Simulation summary

[r²SCAN] hexagonal zinc telluride (ZnTe) (P63/mmc, #194) (remark: doubtful: it relaxed to a cell whose proportions differ from the given one's by over 8%): mean atomic volume = 30.2 Å^3/atom; vs expt.: ZnTe (F-43m): volume = 28.08 Å³/atom (diffraction)